Calculated properties

* zinc-blende CdTe [F-43m]: HSE calculated E_gap 1.29 eV [expt.: band gap 1.44 eV]
* Ca3Ag3SbPAs [P-6]: MACE-MPA-0 (machine-learned potential) volume per atom 22.5 A^3/atom
* Pb2TiHfO6 [P4/mmm]: GGA-PBE electron effective mass 0.78 m_e
* ThPt2Si2 [P4/nmm], -1% biaxial strain parallel to (001): CHGNet 0.3.0 (machine-learned potential) volume per atom 18.0 A^3/atom